Simulation summary

crystal & symmetry & case & method & remark & result & lab value \\
\hline
As4Hf3Ti & P3m1 & - & DFT-PBEsol & - & DOS near E_F (about ±0.2 eV) 0.308 states/eV per atom; isotropic shear modulus μ (Hill approximation) 72.78 GPa; VRH-averaged elastic modulus E 184.8 GPa; second-order elastic constant C11 191.6 GPa; second-order elastic constant C12 93.72 GPa; second-order elastic constant C13 105.0 GPa & - \\
GeSi & Pmmn & neutral Si on the Ge site, supercell size: 32 atoms, chemical potential limit: Ge-rich & DFT-HSE06 & doubtful: it includes the strain energy of another functional's geometry & ΔE_f -0.07 eV & - \\
Mg3N2 (trimagnesium dinitride) & R-3c & - & DFT-PBEsol & - & theoretical VBM–CBM gap 1.22 eV & Mg3N2 (Ia-3): band gap 2.8 eV \\
Cl2HgS2Sb2 & C2/m & - & PET-OMat-S (machine-learned potential) & doubtful: it relaxed to a cell whose proportions differ from the given one's by over 8% & volume per atom 30.9 Å^3/atom & - \\
GeIrZn2 & P63/mmc & - & MACE-MPA-0 (machine-learned potential) & - & second-order elastic constant C44 39.12 GPa; VRH Poisson's ratio 0.375; longitudinal acoustic velocity (polycrystalline average) 4.279 km/s; isotropic aggregate V_S 1.915 km/s; Debye temperature from elastic constants 256.3 K & - \\
B4CrFe2Mg & Pmmm & B-site C (3-fold site), 1 out of 16 & DFT-r2SCAN & doubtful & length of lattice vector a 2.989 angstrom; b-axis lattice constant 2.927 angstrom; length of lattice vector c 8.404 angstrom; ⟨d_NN⟩ (dopant site, 3-fold coordination) 1.686 angstrom; relative change in volume per atom 1.835 % & - \\
Cl6InNiRb & P312 & neutral Rb self-interstitial, 27-atom cell, chemical potentials of the pure elements & DFT-r2SCAN & - & ΔE_f -1.41 eV & - \\
Ti3Mo4RuN8 & Cm & neutral N vacancy (site 6 of 8), 32-atom cell & HISS & - & DOS near E_F (about ±0.4 eV) 0.214 states/eV per atom & - \\
CdTe4Zn3 & P-4m2 & neutral Zn on the Cd site, 32-atom supercell & DFT-r2SCAN & - & mean radial displacement of the defect's first coordination shell (positive outward) -0.142 angstrom; max. displacement of host atoms 0.143 angstrom & - \\
BaPPd & P-6m2 & neutral missing Ba atom, 24-atom supercell & DFT-HSE06 & doubtful & DOS near E_F (about ±0.4 eV) 0.542 states/eV per atom & - \\
AuMg4PtRh2 & R-3m & - & vdW-DF-cx & - & DOS near E_F (about ±0.4 eV) 0.274 states/eV per atom & - \\
Fe3MnNi3 & R3m & - & PBEsol+DMFT & - & largest long-lived d-shell local moment in the paramagnetic state 2.546 Bohr magnetons; largest instantaneous d-shell moment m_inst 3.072 Bohr magnetons & - \\
Hg3SSe2(010) slab & Cc & thickness t = 12.8 Å & DFT (LDA) & - & theoretical minimum direct band gap 0.318 eV & - \\
GeO4Sn(110) slab & I41md & thickness t = 9.2 Å & DFT-PBEsol & - & E_vac − E_VBM 8.01 eV & - \\
BeHgTe3Zn(010) slab & Imm2 & thickness t = 8.5 Å & sX-LDA & - & theoretical minimum direct band gap 1.758 eV & - \\
N4TaZr4 & I4/m & neutral Ta on the Zr site, 36-atom supercell & DFT-r2SCAN & - & mean radial displacement of the defect's first coordination shell (positive outward) -0.045 angstrom; max. displacement of host atoms 0.055 angstrom & - \\
BeI4Zn & C2 & I-site Te, 1 out of 24 & SevenNet-0+D3(BJ) (machine-learned potential) & - & energy of substitution 1.57 eV & - \\
ZrTa2 & Fd-3m & neutral H interstitial, 24-atom cell & DFT-r2SCAN & - & DOS near E_F (about ±0.4 eV) 1.612 states/eV per atom & - \\
Hf4ZrS8Te2 & C2/m & sheet, 2 layers & DFT-r2SCAN & - & theoretical VBM–CBM gap 0.22 eV & - \\
ZnAl & P4/mmm & Cu substituting for Zn, 1 in 16 & DFT-PBEsol & doubtful & energy of substitution -0.31 eV & - \\
CoMo2W2(010) slab & Cm & thickness t = 6.3 Å & DFT-HSE06 & doubtful: it includes the strain energy of another functional's geometry & surface energy γ 3.34 J m⁻² & - \\
TaN (tantalum mononitride) & I41md & - & DD-RSH-CAM+SOC & doubtful: the k-points may have missed a band edge, or a crossing of bands & theoretical largest energy gap near the Fermi level 0.719 eV; theoretical gap between the highest occupied and lowest unoccupied levels 0.719 eV & TaN (ε, hexagonal B35): band gap 0 eV (a metal, no gap) \\
HfNTi3 & Pmn21 & neutral Hf self-interstitial, 30-atom supercell & DFT-r2SCAN & - & max. displacement of host atoms 2.994 angstrom & - \\
Ca3Sn & P63/m & - & DFT-r2SCAN & - & length of lattice vector a 7.250 angstrom; length of lattice vector c 5.561 angstrom & - \\